Q: What does r2SCAN give for Ba3SrNb2O9 [P321]?
A: The shear modulus G is 30 GPa and the E-modulus is 81 GPa.

Measurements on RhSi (P21/c) find a volume of 13.04 Å³/atom (diffraction).
Q: What does r2SCAN give for RhSi [Pm-3m]?
A: The volume per atom is 12.9 Å^3/atom.

Task: estimate the HSE06 result for Li5PO [Cmc21].
Answer: calculated energy band gap 2.44 eV

In experiments on RbSbS2 (P1), the volume is 29.52 Å³/atom (diffraction).
Q: What does PBE give for RbSbS2 [P-1, #2]?
A: The volume per atom is 32.2 Å^3/atom.